In experiments on unstrained WP2 (Cmc21), the volume is 14.64 Å³/atom (diffraction). With r2SCAN meta-GGA, we obtain for orthorhombic tungsten diphosphide (+1% equibiaxial strain in (001)) a volume of 15.0 Å³ per atom. Calculations on LiCaCoH₆ [F-43m] (-1% equibiaxial strain in (110)) with DFT (PBEsol) yield a volume of 8.2 Å³ per atom. Calculations on SrSnO₂ [Pmmn] with DFT (PBEsol) yield a volume of 20.4 Å³ per atom. Calculations on MgAg2SnS4 [P-42m] with DFT-LDA yield a volume of 22.9 Å³ per atom. With DFT (PBEsol), we obtain for NbW₃Ni₂Al₆ [R3m] a volume of 13.8 Å³ per atom. Experimentally, KCuTe (P63/mmc) has a volume of 28.57 Å³/atom (diffraction). With r2SCAN meta-GGA, we obtain for KCuTe [Cmcm] a volume of 41.6 Å³ per atom. Experimentally, SnO2 (P42/mnm) at ambient pressure has a volume of 11.92 Å³/atom (diffraction). With r2SCAN meta-GGA, we obtain for rutile stannic oxide [P4₂/mnm] (4.5 GPa) a volume of 11.8 Å³ per atom. With MACE-MPA-0 (machine-learned potential), we obtain for ScPt2Zn3 [Cmmm] a volume of 16.4 Å³ per atom. Calculations on Pb5S4Se [I4/mmm] with HSE06 hybrid DFT yield a volume of 27.2 Å³ per atom. With mBEEF, we obtain for Sc₂SSe₂ [Immm] (2 GPa) a volume of 22.9 Å³ per atom. Calculations on Cd₃PbSeTe₃ [R3m] with r2SCAN meta-GGA yield a volume of 36.1 Å³ per atom. With HSE06 hybrid DFT, we obtain for CaBiO2I [Cmcm] a volume of 21.8 Å³ per atom. Calculations on lithium nitrate (LiNO₃) [R-3c] with DFT (PBEsol) yield a volume of 9.4 Å³ per atom. With r2SCAN meta-GGA, we obtain for Zn₄AsPN₆ [Cm] (+1% equibiaxial strain in (010)) a volume of 11.1 Å³ per atom. Calculations on Zr5V [C2/m] with DFT (PBEsol) yield a volume of 20.5 Å³ per atom. With MS1, we obtain for AlBiO3 [C2/m] a volume of 12.3 Å³ per atom. Calculations on ZnRhIn₂ [P4/mmm] with vdW-DF3-opt1 yield a volume of 17.5 Å³ per atom. With r2SCAN meta-GGA, we obtain for CsAlTe2 [Ama2] a volume of 46.4 Å³ per atom. With r2SCAN meta-GGA, we obtain for PdPtAu2Cu2In2 [C222] a volume of 16.0 Å³ per atom. With optPBE-vdW, we obtain for PoTeSe₄ [C2] a volume of 30.1 Å³ per atom. With r²SCAN+D3(BJ), we obtain for ScVO2Br2 [Pmm2] a volume of 19.1 Å³ per atom. Experiment gives InN (P63mc) a volume of 15.39 Å³/atom (diffraction). Calculations on indium(III) nitride (InN) [P6₃/mmc] with HSE12 yield a volume of 12.7 Å³ per atom. Calculations on In2Se2BrI [Cm] with SCAN+rVV10 yield a volume of 32.9 Å³ per atom. With PET-MAD-S 1.6 (machine-learned potential), we obtain for Hg₄S₃Se [I4/mmm] a volume of 21.9 Å³ per atom.